| Crystal | Symmetry | Case | Theory | Remark | Result | measured |
|---|---|---|---|---|---|---|
| CdAl5 | P6/mmm | (10-10) slab | r2SCAN+rVV10 | perhaps lowered by a distortion | surface energy γ 0.61 J m-2 | - |
| Fe2Co4GaSi | R-3m | - | r²SCAN | 71% if the elements aren't told apart | percentage of total facet area from the dominant form in the equilibrium morphology 36 % | - |
| ZnSiAsP | Cc | - | HSE06 | - | mean atomic volume 20.3 Å³ per atom | - |
| SrGa2O4 | P21/c | (110) slab | r²SCAN | - | surface energy γ 1.15 J m-2 | - |
| Ca35NbN12Te18 | P1 | - | r2SCAN+rVV10 | - | mean atomic volume 24.3 Å³ per atom | - |
| BaAg3Al2 | Cmcm | - | r2SCAN, from the Fermi surface | - | mean plasma energy ħω_p 3.40 eV | - |
| Sr2Cu3Sn5 | Ibam | - | r²SCAN | - | formation energy per atom -0.35 eV atom⁻¹ | - |
| In3AlP4 | P-43m | (100) slab | r2SCAN+rVV10 | - | surface energy γ 1.16 J m-2 | - |
| Sc2Si2O7 | P-1 | - | r²SCAN | - | calculated density 3.34 g/cm3; decomposition energy (negative if stable) 63 meV atom⁻¹; E_coh 6.77 eV atom⁻¹ | Sc2Si2O7 (C2/m): density 3.39 g/cm³ |
| Y8P3S4 | C2/m | (010) slab | r²SCAN | on the Y4PS2 side of (010), next to Y | energy barrier for NH3 dissociation from the molecularly adsorbed state (r²SCAN) 0.81 eV; r2SCAN energy of NH3 fragments coadsorbed on neighboring sites -2.33 eV; r2SCAN saddle-point energy for NH3 dissociation -0.104 eV | - |
| BaBi2 | P21/m | - | r2SCAN+rVV10 | - | formation energy per atom -0.82 eV atom⁻¹ | - |
| defect chalcopyrite CdGa2S4 | - | - | HSE06 | - | calculated bandgap energy 3.26 eV | band gap 3.54 eV (photoconductivity response) |
| Hf16Ti16C32F | R3m | without spin polarization | r²SCAN | - | calculated density 9.06 g/cm3; E_coh 7.42 eV atom⁻¹; N(EF) 0.113 per eV per atom | - |
| ErMoB3 | P21/m | - | r²SCAN | - | mean atomic volume 11.3 Å³ per atom | volume 11.31 Å³/atom (diffraction) |
| Sc6Cu2O | P21/c | (001) slab | r²SCAN | - | WF 3.24 eV | - |
| Li2SiF6 | P321 | - | r2SCAN+rVV10 | - | bulk modulus K 58 GPa | - |
| Pd7Te3 | C2/m | (11-2) slab | BEEF-vdW, on RPBE's structures | - | ΔE_ads of H* (DFT, BEEF-vdW) -0.04 eV; ΔE_ads of S* (DFT, BEEF-vdW) -0.80 eV; BEEF-vdW adsorption energy of H relative to that of S 0.77 eV | - |
| Sb2OSe2 | P4/nmm | - | r2SCAN+D4 | - | magnetic moment per atom 0.00 μB/atom | - |
| LiNiNbO4 | P4322 | (110) slab | r²SCAN | may be polar | surface energy γ 1.27 J m-2 | - |
| CdInSbTe | Pmn21 | - | r2SCAN+rVV10 | - | mean atomic volume 34.6 Å³ per atom | - |
| monoclinic Cu2GeS3 | - | Al interstitial (Al_i) | a hydrogen-like model (on r2SCAN's band mass) | a hydrogen-like estimate | donor depth below Ec 0.02 eV | - |
| Pr4Ni3Zn | Pmm2 | - | r²SCAN | 4f moments left out | magnetic moment per atom 0.00 μB/atom | - |
| B33 ZrNi | Cmcm | (010) slab | BEEF-vdW, on RPBE's structures | - | ΔE_ads of O* (DFT, BEEF-vdW) -2.33 eV | - |
| CaCo2B2 | I4/mmm | - | r²SCAN | - | calculated density 4.82 g/cm3; decomposition energy (negative if stable) -15 meV atom⁻¹; E_coh 5.13 eV atom⁻¹; N(EF) 0.16 per eV per atom | - |
| MnGe2Se4 | R-3m | - | r2SCAN+rVV10 | - | calculated bandgap energy 0.00 eV | - |
| Mg | P4132 | - | r2SCAN+rVV10 | - | magnetic moment per atom 0.00 μB/atom | - |
| K2BaSnTe4 | I-42m | - | r2SCAN+rVV10 | - | bulk modulus K 20 GPa | - |
| Mg3CdSe4 | Pmn21 | - | G0W0@r2SCAN (with r2SCAN's spin-orbit coupling added) | - | calculated minimum direct band gap (G0W0+SOC) 3.76 eV; calculated Eg,dir − Eg (G0W0+SOC) 0.00 eV | - |
| Ga27As25N2 | P1 | neutral Ga vacancy defect (VGa), gallium chemical potential at its upper limit | r²SCAN | - | E_form 3.38 eV | - |
| In4GeBi4 | I4/m | - | r2SCAN+rVV10 | - | formation energy per atom 0.14 eV atom⁻¹ | - |
| Zr2InN | P63/mmc | - | r²SCAN | - | elongation of the Wulff shape 1.28; particle flatness (Wulff model) 1; percentage of total facet area from the dominant form in the equilibrium morphology 48.2 %; weighted surface energy of the Wulff shape 1.61 J m-2; ΔEf (5 nm particle) -0.998 eV atom⁻¹; Wulff crystal sphericity 0.93 | - |
| Cu2SBr | I-42d | - | r²SCAN | - | bulk modulus K 62 GPa | - |